Computed values

niobium oxytrifluoride (space group Cmcm, orthorhombic) by r2SCAN + spin-orbit coupling -> r²SCAN energy gap with spin-orbit interaction 3.05 eV
Ce1 F5 K1 (space group Immm, orthorhombic) by r2SCAN + spin-orbit coupling -> r²SCAN energy gap with spin-orbit interaction 3.24 eV
Cl1 Ga1 I1 (space group C2/m, monoclinic) by r2SCAN + spin-orbit coupling -> r²SCAN energy gap with spin-orbit interaction 2.44 eV
O7 Si2 Sn2 Tl2 (space group P-3m1, trigonal) by r2SCAN + spin-orbit coupling -> r²SCAN energy gap with spin-orbit interaction 2.56 eV
As1 Cl6 Hg1 Rb1 (space group P312, trigonal) by r2SCAN + spin-orbit coupling -> r²SCAN energy gap with spin-orbit interaction 3.08 eV
Bi1 Sc1 Se3 (space group R3m, rhombohedral) by r2SCAN + spin-orbit coupling -> r²SCAN energy gap with spin-orbit interaction 0.54 eV
Bi2 Na1 O6 Sc1 (space group R3, rhombohedral) by r2SCAN + spin-orbit coupling -> r²SCAN energy gap with spin-orbit interaction 1.08 eV
As1 Ca1 Cs1 S4 (space group P21/m, monoclinic) by r2SCAN + spin-orbit coupling -> r²SCAN energy gap with spin-orbit interaction 2.37 eV
Ca3 N3 Nb1 (space group Cmcm, orthorhombic) by r2SCAN + spin-orbit coupling -> r²SCAN energy gap with spin-orbit interaction 0.90 eV
tin(II) tetrafluoroborate (space group C2/m, monoclinic) by r2SCAN + spin-orbit coupling -> r²SCAN energy gap with spin-orbit interaction 5.30 eV
NASICON-type RbSn2(PO4)3 by r2SCAN + spin-orbit coupling -> r²SCAN energy gap with spin-orbit interaction 4.54 eV
H6 K4 Mg1 (space group P4/mnc, tetragonal) by r2SCAN + spin-orbit coupling -> r²SCAN energy gap with spin-orbit interaction 2.85 eV
Al1 Mg1 O4 Sc1 (space group Imma, orthorhombic) by r2SCAN + spin-orbit coupling -> r²SCAN energy gap with spin-orbit interaction 4.33 eV
RbNa3Ca4Br12 (space group Im-3) by r2SCAN + spin-orbit coupling -> r²SCAN energy gap with spin-orbit interaction 5.08 eV
Br9 Ca1 Cs3 Ge2 (space group P-3m1, trigonal) by r2SCAN + spin-orbit coupling -> r²SCAN energy gap with spin-orbit interaction 2.36 eV
C12H23PSe (space group P-1, triclinic) by r2SCAN + spin-orbit coupling -> r²SCAN energy gap with spin-orbit interaction 4.32 eV
thallium indium disulfide-III by r2SCAN + spin-orbit coupling -> r²SCAN energy gap with spin-orbit interaction 0.53 eV; vs measured: TlInS2 (layered, C2/c): band gap = 2.28 eV (fundamental absorption edge)
seleninyl fluoride (space group Pca21, orthorhombic) by r2SCAN + spin-orbit coupling -> r²SCAN energy gap with spin-orbit interaction 4.47 eV
NaAgSn2Br6 (space group R3) by r2SCAN + spin-orbit coupling -> r²SCAN energy gap with spin-orbit interaction 2.48 eV
C12H8AgF6N6P (space group P-1, triclinic) by r2SCAN + spin-orbit coupling -> r²SCAN energy gap with spin-orbit interaction 0.52 eV
Ni1 P1 S1 (space group Pbcn, orthorhombic) by r2SCAN + spin-orbit coupling -> r²SCAN energy gap with spin-orbit interaction 0.68 eV
potassium hydrogen disilicate (space group C2/m, monoclinic) by r2SCAN + spin-orbit coupling -> r²SCAN energy gap with spin-orbit interaction 5.50 eV
kesterite AgCuZnSnSe4 by r2SCAN + spin-orbit coupling -> r²SCAN energy gap with spin-orbit interaction 0.10 eV; vs measured: AgCuZnSnSe4 (alloy, I-4): band gap = 1.12 eV (film)
C34H26F2N10O4Pd (space group P-1) by r2SCAN + spin-orbit coupling -> r²SCAN energy gap with spin-orbit interaction 1.50 eV
C10H12N4O (space group P2/c, monoclinic) by r2SCAN + spin-orbit coupling -> r²SCAN energy gap with spin-orbit interaction 1.84 eV
Cs2 Pb1 S4 Th1 (space group P2/m, monoclinic) by r2SCAN + spin-orbit coupling -> r²SCAN energy gap with spin-orbit interaction 2.02 eV
barium hexafluoronickelate(IV) (space group R-3m, rhombohedral) by r2SCAN + spin-orbit coupling -> r²SCAN energy gap with spin-orbit interaction 2.39 eV
O13 Pb4 Sn2 Ta2 (space group Imm2, orthorhombic) by r2SCAN + spin-orbit coupling -> r²SCAN energy gap with spin-orbit interaction 1.75 eV
Ca1 Cl4 F4 Pb3 (space group P4mm, tetragonal) by r2SCAN + spin-orbit coupling -> r²SCAN energy gap with spin-orbit interaction 3.78 eV
As2 Cs3 K1 Rb2 (space group P3m1, trigonal) by r2SCAN + spin-orbit coupling -> r²SCAN energy gap with spin-orbit interaction 0.26 eV
Nb2 Ru3 Si2 (space group R3m, rhombohedral) by r2SCAN + spin-orbit coupling -> r²SCAN energy gap with spin-orbit interaction 0.21 eV
C11H7Cl3N2O (space group P-1, triclinic) by r2SCAN + spin-orbit coupling -> r²SCAN energy gap with spin-orbit interaction 3.56 eV